Formula, Symmetry, System, experiment, Theory, Remark, Result
Sr₃RbAsSe₂, No. 123, -, -, AM05, -, density of states N(E) averaged over approximately E_F ± 0.2 eV 0.241 states/eV per atom
LaScS2Cl2, R3m, at 6 GPa, -, DFT-PBEsol, -, calculated lowest direct band-gap energy E_dir 2.357 eV
V₄NbSi₃, No. 140, -, -, DFT-PBEsol, -, density of states N(E) averaged over approximately E_F ± 0.4 eV 0.748 states/eV per atom
PdPtMn2, F-43m, -, -, rSCAN, not the ground state, net magnetization 2.2 μB per atom
CoTiCa₂O₆, No. 123, -, -, DFT-PBEsol, -, density of states N(E) averaged over approximately E_F ± 0.2 eV 0.397 states/eV per atom; electron spin polarization in an energy window around E_F -88.39 %
hexagonal La₂O₃, No. 164, -, "bulk modulus 102 GPa (powder, high-pressure X-ray diffraction)", PET-OMat-S+D3(BJ) (machine-learned potential), -, bulk modulus B_0 118 GPa
H₂CdO₂, -, "ultrathin sheet, ε_biax = -1% in plane", -, DFT-PBEsol, -, frequency of the lowest Γ-point optical mode (negative values denote imaginary frequencies) 223.3 1/cm
TiWO₄, No. 65, -, -, DFT-PBEsol, -, density of states N(E) averaged over approximately E_F ± 0.2 eV 0.590 states/eV per atom
Al₃NPAs, No. 156, -, -, MACE-MPA-0 (machine-learned potential), -, V/N 18 Å³/atom
monoclinic CsH₂PO₄, No. 11, -1.5% uniaxial strain parallel to [001], -, DFT-PBEsol, -, ΔE vs. the undeformed cell 0.271 meV/atom; uniaxial tensile stress (negative in compression) -0.425 GPa
Al3P2As, P3m1, -, -, SevenNet-0 (machine-learned potential), -, V/N 22 Å³/atom
HfNbN2, P-6m2, -, -, DFT-PBE, -, density of states N(E) averaged over approximately E_F ± 0.2 eV 0.348 states/eV per atom; ⟨v_F⟩ 4.543 10⁵ m/s
SbNbC₂, -, "ultrathin sheet, +2.4% in-plane uniaxial strain perpendicular to the shortest lattice vector", -, DFT-PBEsol, doubtful, electron affinity 5.1 eV
AuK₂SbCl₆, No. 225, -, -, DFT-HSE06, -, calculated lowest direct band-gap energy E_dir 2.272 eV
Ca₅OSe₄, No. 139, external pressure of 2 GPa, -, DFT-PBEsol, -, lattice constant a 4.019 Å; unit-cell edge length c 27.80 Å; crystallographic density D_x 3.935 g/cm³; mean nearest-neighbour distance 2.651 Å; distance from selenium to the closest atom in its first coordination shell 2.698 Å; maximum first-shell bond length around selenium 3.078 Å
In₄Ag₃, No. 38, -, -, DFT-PBE, -, formation energy 0.0 eV atom⁻¹
triclinic V₂NiO₆, -, -2% uniaxial strain parallel to [001], unstrained V2NiO6 (P-1): volume 10.88 Å³/atom (diffraction), PET-OMat-S (machine-learned potential), -, V/N 11 Å³/atom
Mn2Ge2Se3Te, Pm, -0.8% uniaxial strain along [100], -, rev-vdW-DF2, -, density of states N(E) averaged over approximately E_F ± 0.2 eV 0.283 states/eV per atom; electron spin polarization in an energy window around E_F -16.18 %; maximum local spin moment 4.256 μB; ΔE vs. the undeformed cell 0.273 meV/atom; uniaxial tensile stress (negative in compression) -0.470 GPa
ordered Ge₀.₂₅Si₀.₇₅O₂, No. 5, "(001) biaxial strain, ε = -2%", -, HSE06@PBE, -, calculated bandgap 6.6 eV
GaInO₃, No. 12, -, -, WC, doubtful: it includes the strain energy of another functional's geometry, formation energy -1.7 eV atom⁻¹
NaCl-type BaSe, -, "(001) biaxial strain, ε = -0.75%", "unstrained BaSe (NaCl structure, Fm-3m): smallest direct gap 3.66 eV (2 K, at X)", HSE06@PBE, -, calculated lowest direct band-gap energy E_dir 2.929 eV
ordered In₀.₅Ga₀.₅Sb, No. 156, -, -, DFT-PBEsol, -, frequency of the lowest Γ-point optical mode (negative values denote imaginary frequencies) 31.06 1/cm
ZrSi₃O₈, No. 10, -, -, vdW-DF-cx, doubtful, CBM effective mass 0.82 m₀
MgSiAs2O8, Amm2, -, -, GW (G0W0 from PBE), -, calculated bandgap 4.8 eV
A15 V₃Si, -, -, "formation enthalpy -37 kcal/mol (A15, 298 K)", BLYP, -, formation energy -0.3 eV atom⁻¹
MnN2O6, Pa-3, +1% uniaxial strain along [111], -, DFT-PBEsol, -, harmonic average of the effective mass of holes over crystal directions 3.567 m₀; maximum local spin moment 4.491 μB; ΔE vs. the undeformed cell 0.087 meV/atom; uniaxial tensile stress (negative in compression) 0.424 GPa
Sn₃SiGe₂, No. 44, "(001) biaxial strain, ε = -2%", -, DFT-PBEsol, -, V/N 27 Å³/atom
ZrFe₂PbO₆, No. 146, -, -, SevenNet-0 (machine-learned potential), -, V/N 13 Å³/atom
NbCrN₂, No. 166, external pressure of 15 GPa, -, DFT-r2SCAN, doubtful: it relaxed to a cell whose proportions differ from the given one's by over 8%, density of states N(E) averaged over approximately E_F ± 0.2 eV 0.486 states/eV per atom; ⟨v_F⟩ 4.352 10⁵ m/s; electron spin polarization in an energy window around E_F 39.28 %; maximum local spin moment 2.630 μB
NbTiSi₄, No. 22, -, -, SevenNet-l3i5 (machine-learned potential), -, V/N 14 Å³/atom
Sn₂TiS₆, No. 164, "(0001) biaxial strain, ε = -1.2%", -, PBE+D3(BJ), -, lattice constant a 3.535 Å; unit-cell edge length c 17.30 Å; crystallographic density D_x 4.235 g/cm³; mean nearest-neighbour distance 2.515 Å; distance from titanium to the closest atom in its first coordination shell 2.450 Å; maximum first-shell bond length around titanium 2.450 Å
PdCoGe2, Pmm2, -, -, DFT-PBEsol, -, formation energy -0.2 eV atom⁻¹